Calculated properties

PET-OMat-S (machine-learned potential) predicts that D022-Mn$_{3}$Ga (I4/mmm, No. 139) (+2% [001] uniaxial strain) has a volume of 12.6 Å³ per atom.
r2SCAN+D3(BJ) gives beta-NaFeO2-type MgSiN$_{2}$ (remark: doubtful: it includes the strain energy of another functional's geometry) a formation energy of -1.43 eV per atom.
PET-OMat-S (machine-learned potential) gives orthorhombic Ga$_{3}$Al$_{2}$P$_{3}$Sb$_{2}$ (Imm2, No. 44) a lowest optical phonon at the zone centre (negative if imaginary) of 50.43 cm⁻¹.
r²SCAN gives Ti3Au (P4/mmm) a volume of 17.0 Å³ per atom. Measurements on Ti3Au (Pm-3m) find a volume of 17.83 Å³/atom (diffraction).